Simulation summary

W3S2Se2Te2 in P3m1, no. 156 | HSE06+D3(BJ) | cell volume per atom 20.0 Å3/atom
Ta2WGe2 in P4/mbm, no. 127, -3% equibiaxial strain in (001) | LDA | cell volume per atom 15.1 Å3/atom
La4Co3Zn in Pmm2 | GGA-PBEsol | cell volume per atom 22.2 Å3/atom
Pt7Cu in Fm-3m, +2% uniaxial strain along [111] | r²SCAN | cell volume per atom 15.0 Å3/atom [measured: unstrained Pt7Cu (Fm-3m): volume 14.77 Å³/atom (diffraction)]
Ti9O17 in P-1, -2% biaxial strain in the (010) plane | r2SCAN+D3(BJ)-ATM | cell volume per atom 10.2 Å3/atom [measured: unstrained Ti9O17 (P-1): volume 10.45 Å³/atom (diffraction)]
Ni4Cu3In3 in P2/m, no. 10 | GGA-PBEsol | cell volume per atom 14.8 Å3/atom
Y9Al3SO2 in P-3m1, no. 164 | SevenNet-l3i5 (machine-learned potential) | cell volume per atom 22.4 Å3/atom
Li7Cu in Fmmm, no. 69 | LDA | cell volume per atom 15.6 Å3/atom